Calculated properties

AM05 run on HfPd5 (Cmmm) finished: volume per atom = 15 Å³ per atom
DFT (LDA) run on H1 Hf1 I1 Te1 (Cm, #8) finished: volume per atom = 21 Å³ per atom
PET-OMat-S (machine-learned potential) run on I6 K3 Y1 (R-3, #148) finished: volume per atom = 50 Å³ per atom
DFT-PBEsol run on Ta4 W1 (R-3m, #166) finished: volume per atom = 17 Å³ per atom
DFT-PBEsol run on Ga2 Pd4 Sc1 Zr1 (P-6m2, #187) finished: volume per atom = 17 Å³ per atom
DFT-r2SCAN run on PbO2 (C2/m), +2% uniaxial strain along [010] finished: volume per atom = 15 Å³ per atom; vs measured: unstrained PbO2 (P42/mnm): volume 13.88 Å³/atom (diffraction)
DFT-PBEsol run on F3 Li2 Rb1 (Immm, #71) finished: volume per atom = 12 Å³ per atom
DFT-PBEsol run on N1 Sc4 Se3 (Cmmm, #65) finished: volume per atom = 17 Å³ per atom
DFT-HSE06 run on Sn2GeSi (Pmm2), +1.5% biaxial strain in the (001) plane finished: volume per atom = 28 Å³ per atom
DFT-PBEsol run on Lu1 O4 Y1 (C2/m, #12) finished: volume per atom = 12 Å³ per atom
DFT-HSE06 run on Ge1 Pb1 Te4 (I422, #97), biaxially strained by +1% in the (001) plane finished: volume per atom = 31 Å³ per atom
HSE03 run on ordered W0.25Mo0.75 (Immm, #71) finished: volume per atom = 16 Å³ per atom
DFT-HSE06 run on FeSi (Pm-3m), +2% biaxial strain in the (111) plane finished: volume per atom = 10 Å³ per atom
PET-OMAD-S (machine-learned potential) run on Al1 C1 Y3 (Pm-3m, #221) finished: volume per atom = 23 Å³ per atom
HISS+SOC run on Hf2ZrGa3Al6 (Fmmm), at 2 GPa finished: volume per atom = 17 Å³ per atom
r2SCAN+D4 run on CH4 (I-43m, #217), P = 2 GPa (remark: doubtful: the pseudopotential, basis or grid may have caused an error) finished: volume per atom = 7 Å³ per atom
MS-PBEl run on Hf2AgCu (P4mm) finished: volume per atom = 18 Å³ per atom
DFT-r2SCAN run on Ru3As7P5 (P1) finished: volume per atom = 18 Å³ per atom
MACE-MPA-0 (machine-learned potential) run on Ge1 Mn1 Rh1 Ti1 (F-43m, #216), biaxially strained by -0.8% in the (001) plane finished: volume per atom = 14 Å³ per atom
DFT-r2SCAN run on Be1 Cd1 Ge1 O4 (I-4, #82) finished: volume per atom = 12 Å³ per atom
r2SCAN50 run on InGa4P3Sb2 (R3m) finished: volume per atom = 24 Å³ per atom
DFT (LDA) run on Mo3 S1 Se5 (P3m1, #156) finished: volume per atom = 19 Å³ per atom
PET-MAD-S 1.6 (machine-learned potential) run on B3 Ga5 Sb8 (R3m, #160) finished: volume per atom = 25 Å³ per atom
DFT-HSE06 run on F1 S1 Y1 (P-6m2, #187) finished: volume per atom = 17 Å³ per atom; vs measured: F1 S1 Y1 (P63/mmc): volume 19.88 Å³/atom (diffraction)
PET-OMat-S (machine-learned potential) run on Cs3KAu2AsP (Pm), +2% biaxial strain in the (001) plane finished: volume per atom = 37 Å³ per atom
DFT-r2SCAN run on K1 Nb1 O3 (Amm2, #38), biaxially strained by +1.2% in the (001) plane finished: volume per atom = 13 Å³ per atom; vs measured: unstrained K1 Nb1 O3 (Amm2): volume 12.94 Å³/atom (diffraction)
DFT-PBEsol run on Pd1 Y1 (Cmcm, #63) finished: volume per atom = 22 Å³ per atom
DFT-PBEsol run on Hf2 Mo3 Nb1 (R-3m, #166) finished: volume per atom = 18 Å³ per atom
MACE-MPA-0 (machine-learned potential) run on C1 Ga1 Ti2 (R3m, #160) finished: volume per atom = 14 Å³ per atom
DFT-r2SCAN run on BeCu2SnTe4 (I-4), -2.4% uniaxial strain along [100] finished: volume per atom = 27 Å³ per atom
rVV10 run on Pt1 S6 Se2 Sn3 (P3m1, #156) finished: volume per atom = 24 Å³ per atom
MACE-MPA-0 (machine-learned potential) run on Ti3VC2N2 (Cmmm) finished: volume per atom = 9 Å³ per atom